With r2SCAN, we obtain for AlIn₂P₂Sb in Imm2 a length of lattice vector a of 4.203 Å, a lattice constant b of 4.250 Å, a c-axis length of 17.97 Å, a ρ_calc of 4.555 g/cc, an average nearest-neighbor distance of 2.536 Å and a smallest first-neighbour distance of aluminum of 2.441 Å.
Calculations on simple cubic Sb (under 0.5 GPa) with PBE yield a length of lattice vector a of 3.098 Å, a ρ_calc of 6.800 g/cc, an average nearest-neighbor distance of 3.098 Å, a smallest first-neighbour distance of antimony of 3.098 Å, a maximum first-shell bond length around antimony of 3.098 Å and a relative volume variation of -0.864 %. As measured, Sb (A7, R-3m) at ambient pressure has a density of 6.62 g/cm³. As measured, Sb (Pm-3m) at ambient pressure has a = 3.16 Å (diffraction).
With PBE+D3(BJ), we obtain for TaWSe₃Te in P3m1 (uniaxially strained by -2.4% along [112̄0]) a length of lattice vector a of 3.394 Å, a c-axis length of 13.04 Å, a ρ_calc of 9.462 g/cc, an average nearest-neighbor distance of 2.589 Å, a smallest first-neighbour distance of selenium of 2.543 Å and a maximum first-shell bond length around selenium of 2.581 Å.
Calculations on In₆PAs₃Sb₂ in P3m1 (-1.2% biaxial strain parallel to (0001)) with PBE yield a length of lattice vector a of 4.015 Å, a c-axis length of 21.35 Å, a ρ_calc of 6.619 g/cc, an average nearest-neighbor distance of 2.851 Å and an εzz (z normal to the (0001) plane) of 1.394 %.
With PBEsol, we obtain for TiNbSi₄ (titanium niobium silicide) in F222 (uniaxially strained by +0.75% along [001]) a length of lattice vector a of 4.774 Å, a lattice constant b of 8.249 Å, a c-axis length of 8.632 Å, a ρ_calc of 4.946 g/cc, an average nearest-neighbor distance of 2.545 Å and a smallest first-neighbour distance of niobium of 2.585 Å.
With PBEsol, we obtain for Pb₃ZrTi₂O₉ (lead zirconium titanium oxide) in Cmm2 a length of lattice vector a of 5.583 Å, a lattice constant b of 16.75 Å, a c-axis length of 4.247 Å, a ρ_calc of 7.967 g/cc and an average nearest-neighbor distance of 2.018 Å.
Calculations on LiNi₆Ge₄ (lithium nickel germanide) in R3̄m with PBE yield a length of lattice vector a of 5.006 Å and a c-axis length of 19.18 Å.
Calculations on half-Heusler MnNiSb in F4̄3m (under 20 GPa) with PBEsol yield a length of lattice vector a of 5.592 Å, a ρ_calc of 8.939 g/cc, an average nearest-neighbor distance of 2.422 Å, a smallest first-neighbour distance of manganese of 2.422 Å, a maximum first-shell bond length around manganese of 2.422 Å and a relative volume variation of -11.26 %. In the lab, MnNiSb (C1_b half-Heusler, F-43m) at ambient pressure shows a = 5.92 Å and a density of 7530 kg/m³.
Calculations on CoCuAl2 in P4/mmm (+1.5% uniaxial strain along [001]) with PBE yield a length of lattice vector a of 2.868 Å, a c-axis length of 6.099 Å, a ρ_calc of 5.841 g/cc, an average nearest-neighbor distance of 2.506 Å, a smallest first-neighbour distance of aluminum of 2.474 Å and a maximum first-shell bond length around aluminum of 3.265 Å.
With PBE+U, we obtain for Sr₄Mn₉O₁₇ (strontium manganese oxide) in C2 a length of lattice vector a of 10.90 Å, a lattice constant b of 6.263 Å, a c-axis length of 11.76 Å and a β (conventional cell) of 98.70 degrees.
With PBEsol, we obtain for NiCoGeSi in P2₁/m (+1% biaxial strain parallel to (010)) a length of lattice vector a of 5.294 Å, a lattice constant b of 3.153 Å, a c-axis length of 5.893 Å, a ρ_calc of 7.373 g/cc, an average nearest-neighbor distance of 2.283 Å and a smallest first-neighbour distance of nickel of 2.289 Å.
With PBEsol, we obtain for CaMg4Y in F-43m a length of lattice vector a of 8.577 Å, a ρ_calc of 2.382 g/cc and an average nearest-neighbor distance of 3.195 Å.
Calculations on WMo₇N₈ (tungsten molybdenum nitride) in P6̄m2 (uniaxially strained by -2% along [11̄00]) with PBEsol yield a length of lattice vector a of 2.795 Å, a c-axis length of 22.73 Å, a ρ_calc of 10.32 g/cc, an average nearest-neighbor distance of 2.129 Å, a smallest first-neighbour distance of molybdenum of 2.114 Å and a maximum first-shell bond length around molybdenum of 2.225 Å.
Calculations on Sc₂Se₃ (scandium selenide) in Pnma (+1% biaxial strain parallel to (100)) with r2SCAN yield a length of lattice vector a of 10.51 Å, a lattice constant b of 3.824 Å, a c-axis length of 10.74 Å, a ρ_calc of 5.029 g/cc, an average nearest-neighbor distance of 2.761 Å and a smallest first-neighbour distance of scandium of 2.749 Å. In experiments on unstrained Sc2Se3 (Sc2S3 type, orthorhombic, Fddd), the density is 4.55 g/cm³ (298 K).
With PBE+D3(BJ), we obtain for MoNbS₃Se in P3m1 (uniaxially strained by +0.5% along [11̄00]) a length of lattice vector a of 3.269 Å, a c-axis length of 12.07 Å, a ρ_calc of 5.429 g/cc, an average nearest-neighbor distance of 2.453 Å, a smallest first-neighbour distance of selenium of 2.534 Å and a maximum first-shell bond length around selenium of 2.538 Å.
With PBEsol, we obtain for GeSi₇ in R3m a length of lattice vector a of 3.862 Å, a c-axis length of 37.83 Å, a ρ_calc of 2.745 g/cc and an average nearest-neighbor distance of 2.357 Å.
With PBE, we obtain for intermetallic PtFe in Pm3̄m (under 7.5 GPa) a length of lattice vector a of 3.025 Å, a ρ_calc of 15.06 g/cc, an average nearest-neighbor distance of 2.619 Å and a ⟨d⟩ from the Pt site to its 8 NNs of 2.619 Å. When PtFe (tetraferroplatinum, tetragonal, P4/mmm) at ambient pressure is measured, the density is 15.16 g/cm³.
Calculations on Ga2HfZrP4F2 in Imm2 (at 4 GPa) with PBEsol yield a length of lattice vector a of 3.743 Å, a lattice constant b of 14.82 Å, a c-axis length of 6.481 Å, a ρ_calc of 5.273 g/cc, an average nearest-neighbor distance of 2.295 Å and a smallest first-neighbour distance of fluorine of 2.161 Å.
Calculations on SrTiO₃ (strontium titanium oxide) in R3m with PBEsol yield a length of lattice vector a of 5.511 Å, a c-axis length of 6.756 Å, a ρ_calc of 5.143 g/cc, an average nearest-neighbor distance of 2.069 Å and a minimum distance from Ti to any other atom of 1.910 Å. Experiment gives SrTiO3 (Pm-3m) a density of 5.1 g/cm³.
Calculations on intermetallic RuCuGa₄ in Pmmm (-0.75% biaxial strain parallel to (001)) with LDA yield a length of lattice vector a of 3.117 Å, a lattice constant b of 4.308 Å, a c-axis length of 6.604 Å, a ρ_calc of 8.306 g/cc, an average nearest-neighbor distance of 2.523 Å and a smallest first-neighbour distance of copper of 2.523 Å.
Calculations on RuFeNiAl in F-43m with PBE yield a length of lattice vector a of 5.883 Å, a ρ_calc of 7.915 g/cc and an average nearest-neighbor distance of 2.547 Å.
Calculations on NaSr2LaTi4O12 in P-42m (+1.6% biaxial strain in the (001) plane) with PBE yield a length of lattice vector a of 5.609 Å, a c-axis length of 7.806 Å, a ρ_calc of 4.873 g/cc, an average nearest-neighbor distance of 2.100 Å, a smallest first-neighbour distance of lanthanum of 2.554 Å and a maximum first-shell bond length around lanthanum of 2.913 Å.
With rev-vdW-DF2, we obtain for HfPtS₄ (hafnium platinum sulfide) in P2/m (+2.4% biaxial strain parallel to (100)) a length of lattice vector a of 5.612 Å, a lattice constant b of 3.694 Å, a c-axis length of 6.052 Å, a ρ_calc of 6.645 g/cc, an average nearest-neighbor distance of 2.464 Å and a smallest first-neighbour distance of platinum of 2.440 Å.
Calculations on sphalerite-type CdTe with PBEsol yield a length of lattice vector a of 6.493 Å, a ρ_calc of 5.824 g/cc, an average nearest-neighbor distance of 2.812 Å, a smallest first-neighbour distance of tellurium of 2.812 Å and a maximum first-shell bond length around tellurium of 2.812 Å. In experiments on CdTe (F-43m), a = 6.48 Å (zincblende, 300 K) and the density is 5.86 g/cm³ (cubic).
Calculations on intermetallic PtPdAuCd in P2/m with PBEsol yield a length of lattice vector a of 4.842 Å, a lattice constant b of 2.888 Å, a c-axis length of 4.890 Å, a ρ_calc of 15.67 g/cc, an average nearest-neighbor distance of 2.819 Å and a β (conventional cell) of 108.8 degrees.
With r2SCAN, we obtain for Ge₈S₃Se₅ in C2/m (under 1 GPa) a length of lattice vector a of 13.47 Å, a lattice constant b of 7.782 Å, a c-axis length of 6.744 Å, a ρ_calc of 5.340 g/cc, an average nearest-neighbor distance of 2.729 Å and a smallest first-neighbour distance of germanium of 2.705 Å.
With PBEsol, we obtain for CoNiB2 in Amm2 (+1.5% biaxial strain in the (001) plane) a length of lattice vector a of 3.018 Å, a lattice constant b of 2.918 Å, a c-axis length of 7.126 Å, a ρ_calc of 7.371 g/cc, an average nearest-neighbor distance of 1.925 Å and a smallest first-neighbour distance of boron of 1.812 Å.
Calculations on Ti3MoSi3Ge in Pmm2 (+2.4% biaxial strain in the (100) plane) with r2SCAN yield a length of lattice vector a of 3.456 Å, a lattice constant b of 4.568 Å, a c-axis length of 7.678 Å, a ρ_calc of 5.431 g/cc, an average nearest-neighbor distance of 2.568 Å and a smallest first-neighbour distance of molybdenum of 2.577 Å.
Calculations on Hf3WO8 in Cmmm (-1.5% biaxial strain in the (001) plane) with PBE yield a length of lattice vector a of 6.720 Å, a lattice constant b of 6.801 Å, a c-axis length of 6.430 Å, a ρ_calc of 9.575 g/cc, an average nearest-neighbor distance of 2.045 Å and a smallest first-neighbour distance of hafnium of 2.056 Å.
Calculations on La₄Ti₃O₁₂ (lanthanum titanium oxide) in R3̄ (-2.25% biaxial strain parallel to (0001)) with PBEsol yield a length of lattice vector a of 5.407 Å, a c-axis length of 26.45 Å, a ρ_calc of 6.629 g/cc, an average nearest-neighbor distance of 1.997 Å, a smallest first-neighbour distance of oxygen of 1.850 Å and a maximum first-shell bond length around oxygen of 2.053 Å. Experiment gives unstrained La4Ti3O12 (12R, R-3) a = 5.551, c = 26.178 Å.
Calculations on TlNiSbO₄ in R3̄ with PBE+U yield a length of lattice vector a of 5.249 Å and a c-axis length of 30.64 Å.
With PBEsol, we obtain for Hf2ZrTaO8 in Amm2 a length of lattice vector a of 3.565 Å, a lattice constant b of 7.136 Å, a c-axis length of 10.21 Å, a ρ_calc of 9.677 g/cc, an average nearest-neighbor distance of 2.055 Å and a smallest first-neighbour distance of zirconium of 2.081 Å.